Simulation summary

When V₃MnLi₂O₈ (No. 166) (at 2 GPa) is calculated with DFT-PBE, the volume is 10.0 Å³ per atom.
When gallium antimonide-I is calculated with LAK, the bulk modulus is 53 GPa. In experiments on it, the bulk modulus is 57 GPa.